DFT results

At the MACE-MPA-0 (machine-learned potential) level, tetragonal SrAl2PbO6 in P4/mmm, tetragonal shows a volume of 11 Å³/atom.
At the PET-OMAD-S+D3(BJ) (machine-learned potential) level, GaAlN2 in P3m1 (+2% biaxial strain in the (0001) plane) shows a volume of 11 Å³/atom.
At the revPBE level, monoclinic ZrHfCN in Cm, monoclinic (biaxially strained by +3% in the (010) plane) shows a volume of 13 Å³/atom.
At the SevenNet-0 (machine-learned potential) level, orthorhombic Pb2BiNbO6 in Pmm2, orthorhombic shows a volume of 18 Å³/atom.
According to DFT (PBE), Pb2TiSiO6 in P4/mmm (at 2.5 GPa) has a volume of 11 Å³/atom.
According to MACE-MPA-0 (machine-learned potential), hexagonal close-packed Pt has a volume of 16 Å³/atom. In the lab, Pt (Fm-3m) shows a volume of 15.08 Å³/atom (diffraction).
At the DFT (PBE) level, orthorhombic ZnFeO2 in Pmmm, orthorhombic shows a volume of 10 Å³/atom.
According to DFT (PBE), orthorhombic FeTeS in Pmn2_1, orthorhombic has a volume of 18 Å³/atom.
At the PBE+D3 level, tetragonal NaBiF2Br2 in P4mm, tetragonal shows a volume of 20 Å³/atom.
According to vdW-DF-cx, TiMo3CN3 in P3m1 (+0.8% biaxial strain in the (0001) plane) has a volume of 10 Å³/atom.
At the DFT (PBEsol) level, tetragonal WMo2 in I4/mmm, tetragonal shows a volume of 15 Å³/atom.
According to rigid-ion Morse (force field), orthorhombic CaTi2O5 in Pmmn, orthorhombic (at p = 15 GPa) (remark: doubtful: it relaxed to a cell whose proportions differ from the given one's by over 8%) has a volume of 11 Å³/atom.
At the r2SCAN meta-GGA level, In3Te2S in P-3m1 shows a volume of 28 Å³/atom.
At the MACE-MPA-0 (machine-learned potential) level, monoclinic CoNi2Cu3Sn2 in Pm, monoclinic (-1.5% strain applied along the [100] axis) shows a volume of 13 Å³/atom.
According to DFT (PBEsol), L12 VPd3 (remark: not the ground state) has a volume of 14 Å³/atom. Measurements on VPd3 (I4/mmm) find a volume of 14.34 Å³/atom (diffraction).
At the DFT (PBEsol) level, sulvanite-type Cu3TaS4 in P-43m, cubic shows a volume of 20 Å³/atom.